Q: What does HSE06 hybrid DFT give for Ti3TaIn2 in P4/mmm (at 10 GPa) (remark: without LO-TO splitting)?
A: The maximum zone-center phonon frequency (no LO-TO splitting) is 280 cm⁻¹.

Task: estimate the r2SCAN+D3(BJ)-ATM result for orthorhombic ordered Rb0.5Li0.5Br in No. 71 (remark: without LO-TO splitting).
Answer: maximum zone-center phonon frequency (no LO-TO splitting) 380 cm⁻¹

Task: estimate the r2SCAN meta-GGA result for tetragonal PtZnSi4N4 in No. 132 (remark: without LO-TO splitting).
Answer: maximum zone-center phonon frequency (no LO-TO splitting) 1339 cm⁻¹

Q: What does DFT (PBEsol) give for trigonal SrScAu2Ga2 in No. 164 (remark: without LO-TO splitting)?
A: The maximum zone-center phonon frequency (no LO-TO splitting) is 220 cm⁻¹.

Q: What does DFT (PBEsol) give for tetragonal lead titanate in No. 99 (+1.5% [001]/[100] shear strain) (remark: without LO-TO splitting)?
A: The maximum zone-center phonon frequency (no LO-TO splitting) is 677 cm⁻¹.
When unstrained PbTiO3 (tetragonal perovskite, P4mm) is measured, the highest zone-centre phonon is 626.8 cm⁻¹ (ceramic, 300 K, unpolarised Raman).

Task: estimate the HSE06 hybrid DFT result for monoclinic Mg2HgN2 in No. 12 (remark: without LO-TO splitting).
Answer: maximum zone-center phonon frequency (no LO-TO splitting) 696 cm⁻¹

Task: estimate the r2SCAN meta-GGA result for monoclinic Cs2ZrCl4Br2 in No. 12 (remark: without LO-TO splitting).
Answer: maximum zone-center phonon frequency (no LO-TO splitting) 300 cm⁻¹

Q: What does MACE-MPA-0 (machine-learned potential) give for Fe3Al2Sn in P-3m1 (remark: without LO-TO splitting)?
A: The maximum zone-center phonon frequency (no LO-TO splitting) is 279 cm⁻¹.

Task: estimate the HISS result for KGaS2 in I4/mcm (remark: without LO-TO splitting).
Answer: maximum zone-center phonon frequency (no LO-TO splitting) 402 cm⁻¹

Q: What does rVV10 give for OsOCl2 in Immm (remark: without LO-TO splitting)?
A: The maximum zone-center phonon frequency (no LO-TO splitting) is 815 cm⁻¹.

Task: estimate the DFT (PBEsol) result for B35 iron germanide (biaxially strained by -3% in the (10-10) plane) (remark: without LO-TO splitting).
Answer: maximum zone-center phonon frequency (no LO-TO splitting) 363 cm⁻¹
When unstrained FeGe (cubic B20, P213) is measured, the highest zone-centre phonon is 290 cm⁻¹ (single crystal, far-infrared reflectivity).

Task: estimate the MACE-MPA-0 (machine-learned potential) result for tetragonal Cs2CuAuCl6 in No. 139 (remark: without LO-TO splitting).
Answer: maximum zone-center phonon frequency (no LO-TO splitting) 381 cm⁻¹

Q: What does PET-OMat-S (machine-learned potential) give for Sc4Au3In in R-3m (+1% biaxial strain in the (10-10) plane) (remark: without LO-TO splitting)?
A: The maximum zone-center phonon frequency (no LO-TO splitting) is 208 cm⁻¹.

Task: estimate the rVV10 result for trigonal HfZr2S2Se4 in No. 156 (remark: without LO-TO splitting).
Answer: maximum zone-center phonon frequency (no LO-TO splitting) 303 cm⁻¹

Q: What does r2SCAN meta-GGA give for rhombohedral Na7TaO6 in No. 146 (remark: without LO-TO splitting)?
A: The maximum zone-center phonon frequency (no LO-TO splitting) is 680 cm⁻¹.

Q: What does DFT (PBEsol) give for orthorhombic Ag2HgGeS2Se2 in No. 42 (remark: without LO-TO splitting)?
A: The maximum zone-center phonon frequency (no LO-TO splitting) is 337 cm⁻¹.

Task: estimate the PET-MAD-S 1.6 (machine-learned potential) result for tetragonal ZrCu5Sb in No. 123 (remark: doubtful: it relaxed to a cell whose proportions differ from the given one's by over 8%; without LO-TO splitting).
Answer: maximum zone-center phonon frequency (no LO-TO splitting) 233 cm⁻¹

Task: estimate the DFT (PBEsol) result for rhombohedral PdPbF6 in No. 148 (biaxially strained by +2% in the (0001) plane) (remark: without LO-TO splitting).
Answer: maximum zone-center phonon frequency (no LO-TO splitting) 541 cm⁻¹

Q: What does r2SCAN meta-GGA give for tetragonal InAl2P2As in No. 119 (uniaxial [110] strain of -2.4%) (remark: without LO-TO splitting)?
A: The maximum zone-center phonon frequency (no LO-TO splitting) is 435 cm⁻¹.

Q: What does DFT (PBEsol) give for triclinic ScBiS2 in No. 1 (remark: without LO-TO splitting)?
A: The maximum zone-center phonon frequency (no LO-TO splitting) is 329 cm⁻¹.

Q: What does r2SCAN meta-GGA give for orthorhombic tin dioxide in No. 72 (remark: without LO-TO splitting)?
A: The maximum zone-center phonon frequency (no LO-TO splitting) is 886 cm⁻¹.
Measurements on SnO2 (rutile, P42/mnm) find a highest zone-centre phonon of 782 cm⁻¹ (single crystal, B2g).

Q: What does DFT (PBEsol) give for ScCdAlO4 in R3m (remark: without LO-TO splitting)?
A: The maximum zone-center phonon frequency (no LO-TO splitting) is 696 cm⁻¹.

Task: estimate the PET-OMAD-S (machine-learned potential) result for hexagonal Zr2S in No. 194 (uniaxial [0001] strain of +0.75%) (remark: without LO-TO splitting).
Answer: maximum zone-center phonon frequency (no LO-TO splitting) 321 cm⁻¹

Q: What does GAM give for rhombohedral LaYO2 in No. 166 (remark: without LO-TO splitting)?
A: The maximum zone-center phonon frequency (no LO-TO splitting) is 541 cm⁻¹.